First-principles data

AlB2-type TaB2 (P6/mmm) by MS2 => heat of formation -0.61 eV atom⁻¹; vs experimental value: formation enthalpy -209.2 kJ/mol (hexagonal, 298 K)
W10O29 (P2/m) by LAK => heat of formation -2.40 eV atom⁻¹; vs experimental value: formation enthalpy -16200 kJ/mol for W20O58, or -2.15 eV/atom (monoclinic)
Cs2PdSe8 (#142) by HSE06 => heat of formation -0.58 eV atom⁻¹
Cu2ZnSnSe4 (I-42m) by r2SCAN => heat of formation -0.47 eV atom⁻¹; vs experimental value: Cu2ZnSnSe4 (I-4): formation enthalpy -391.91 kJ/mol (298 K, calorimetry from elements)
Co3S4 (#227) by MACE-MPA-0 (a learned potential that was trained on PBE), at its own relaxed structure and not DFT's => heat of formation -0.43 eV atom⁻¹; vs experimental value: formation enthalpy -359.2 kJ/mol (298 K)
IrSn2 (Fm-3m) by revPBE => heat of formation -0.25 eV atom⁻¹
rock-salt CaO (#225) by vdW-DF-cx => heat of formation -3.14 eV atom⁻¹; vs experimental value: formation enthalpy -635.1 kJ/mol (cubic, 298 K)
Sr2SnSe5 (P21212) by r²SCAN0 => heat of formation -1.43 eV atom⁻¹
Na2In2SiS6 (Cc) by RPBE => heat of formation -0.84 eV atom⁻¹
Bi2O2Se (I4/mmm) by LAK => heat of formation -0.99 eV atom⁻¹; vs experimental value: formation enthalpy -437.7 kJ/mol (298 K, temperature dependence of measured decomposition pressure)
H3NaO6Se2 (#14) by optB86b-vdW => heat of formation -1.09 eV atom⁻¹; vs experimental value: formation enthalpy -1316.6 kJ/mol (single crystal, 298.15 K, solution/reaction calorimetry)
Hf3Si2 (#127) by r²SCANh => heat of formation -0.87 eV atom⁻¹
hexagonal YAlO3 (P63/mmc) by vdW-DF3-opt2 => heat of formation -3.48 eV atom⁻¹; vs experimental value: YAlO3 (perovskite, Pnma): formation enthalpy -1813.4 kJ/mol, or -3.7589 eV/atom (298 K)
KIn(TeO3)2 (Pnma) by revTPSS => heat of formation -1.36 eV atom⁻¹
O2Ru (#136) by vdW-DF2 => heat of formation -1.36 eV atom⁻¹; vs experimental value: formation enthalpy -305 kJ/mol
rutile O2Sn (#136) by r2SCAN => heat of formation -1.86 eV atom⁻¹; vs experimental value: formation enthalpy -577.6 kJ/mol (298 K)